Simulation summary

- orthorhombic BaNb2O6 (barium metaniobate) (space group Pbam, No. 55), Pb_Nb center, 25% Pb substitution: DD-RSH-CAM (remark: doubtful: the k-mesh, or the interpolation on it, may be too coarse) calculated widest gap near the Fermi level 1.281 eV, calculated gap between filled and empty levels 0.000 eV; vs experiment: undoped BaNb2O6 (C2221): band gap = 3.77 eV (powder, diffuse reflectance)
- cubic C (carbon) (space group Fd-3m, No. 227), P_C center, 1 in every 32 substituted: GFN1-xTB (tight binding) calculated widest gap near the Fermi level 5.790 eV, calculated gap between filled and empty levels 0.000 eV; vs experiment: undoped C (diamond, Fd-3m): band gap = 5.45 eV (298 K)
- orthorhombic Ca2ZnO3 (space group Immm, No. 71): WC calculated widest gap near the Fermi level 2.747 eV, calculated gap between filled and empty levels 2.747 eV
- PbCd7S8 (space group Amm2): optB88-vdW calculated widest gap near the Fermi level 0.564 eV, calculated gap between filled and empty levels 0.564 eV
- enargite-type copper(I) tetrathiophosphate, Se_S center (site 1 of 3), 1 in every 16 substituted: DFT (PBEsol) calculated widest gap near the Fermi level 0.945 eV, calculated gap between filled and empty levels 0.945 eV
- B8N3P4As (space group Pmm2), neutral B vacancy (site 2 of 6), 64-atom cell: HSE06 hybrid DFT calculated widest gap near the Fermi level 0.853 eV, calculated gap between filled and empty levels 0.000 eV
- triclinic BaCuP2O7 (space group P-1, No. 2), V_O^0 center (site 2 of 7), 44-atom host supercell: DD-r²SCANH calculated widest gap near the Fermi level 4.274 eV, calculated gap between filled and empty levels 4.274 eV, net spin moment of the cell 4 μB, largest spin moment on one atom 0.845 μB
- orthorhombic Sn2Ge5Si (space group Pmm2, No. 25): PBEsol0 calculated widest gap near the Fermi level 0.697 eV, calculated gap between filled and empty levels 0.697 eV
- LiZn2GaSe4 (space group I-42m), Al substituting for Ga, 1 in 4: r²SCAN+D3(BJ) calculated widest gap near the Fermi level 2.388 eV, calculated gap between filled and empty levels 2.388 eV
- rhombohedral Ge5Si (space group R32, No. 155): r2SCAN meta-GGA calculated widest gap near the Fermi level 0.331 eV, calculated gap between filled and empty levels 0.331 eV
- rhombohedral HgZn3Se2Te2 (space group R3m, No. 160), Cd_Zn center (site 2 of 3), 1 in every 12 substituted: HSE06 hybrid DFT calculated widest gap near the Fermi level 0.492 eV, calculated gap between filled and empty levels 0.492 eV
- tetragonal InSb2O4Br (space group P4/mmm, No. 123), V_Br^0 center, 32-atom host supercell: TM calculated widest gap near the Fermi level 0.790 eV, calculated gap between filled and empty levels 0.000 eV
- Cu2CrS4, Au_Cu center in a sheet, 1 in every 8 substituted: HISS calculated widest gap near the Fermi level 1.451 eV, calculated gap between filled and empty levels 1.451 eV
- alpha-silver gallate (space group R-3m, No. 166), Sb_Ag center, 1 in every 7 substituted: HSE06 hybrid DFT (remark: doubtful: a hybrid seldom loses a moment, so this one has probably kept a false state from its start) calculated widest gap near the Fermi level 1.427 eV, calculated gap between filled and empty levels 0.000 eV, net spin moment of the cell 0.000 μB, largest spin moment on one atom 0.000 μB; vs experiment: undoped AgGaO2 (α, R-3m): band gap = 2.4 eV
- wurtz-stannite Ag2CdSnS4, Ta_Sn center, 1 in every 4 substituted: DFT (PBEsol) calculated widest gap near the Fermi level 0.587 eV, calculated gap between filled and empty levels 0.000 eV
- YAlGeO5 (space group Pbam), Zn substituting for Al, 1 in 4: r²SCAN0 calculated widest gap near the Fermi level 3.823 eV, calculated gap between filled and empty levels 2.044 eV, net spin moment of the cell 1 μB, largest spin moment on one atom 0.380 μB
- AsP, Ge_As center in a sheet, 6.25% Ge substitution: HSE06 hybrid DFT (remark: doubtful) calculated widest gap near the Fermi level 1.264 eV
- tetragonal trizinc diphosphide, W_Zn center (site 1 of 3), 1 in every 24 substituted: HSE06 hybrid DFT calculated widest gap near the Fermi level 0.245 eV, calculated gap between filled and empty levels 0.245 eV; vs experiment: undoped Zn3P2 (tetragonal, P42/nmc): band gap = 1.5 eV (direct)
- triclinic Ge6SSe3Te2 (space group P1, No. 1), Bi_Te center (site 2 of 2), 1 in every 8 substituted: HSE06 hybrid DFT (remark: doubtful: the cells may differ in a second way, such as a distortion that only some of them made, so their differences needn't come from the stated change) calculated widest gap near the Fermi level 0.318 eV
- LiO (space group P-6m2), neutral Li vacancy (site 1 of 2), 48-atom cell: HSE06 hybrid DFT (remark: doubtful: a missing or small moment may come from starting with too little spin, or none) calculated widest gap near the Fermi level 3.901 eV, calculated gap between filled and empty levels 0.000 eV; vs experiment: undoped LiO (P63/mmc): optical gap = 3.0 eV (powder, 295 K, UV/Vis diffuse reflectance)
- AlAs (aluminium arsenide): HSE06@PBE calculated widest gap near the Fermi level 2.088 eV, calculated gap between filled and empty levels 2.088 eV; vs experiment: band gap = 2.2 eV (zinc blende, 300 K)
- MnGa2O4 (space group I-4), neutral Ga vacancy (site 1 of 2), 35-atom cell: HSE06 hybrid DFT (remark: doubtful) calculated widest gap near the Fermi level 1.613 eV
- monoclinic Cd4HgZn2S7 (space group Cm, No. 8), Sb_S center (site 3 of 7), 1 in every 21 substituted: r²SCAN+D3(BJ) calculated widest gap near the Fermi level 0.624 eV, calculated gap between filled and empty levels 0.425 eV
- YSc4AlN6 (space group Pm), neutral N vacancy (next to 1 Al and 5 Sc), 24-atom cell: HSE06 hybrid DFT calculated widest gap near the Fermi level 0.705 eV, calculated gap between filled and empty levels 0.000 eV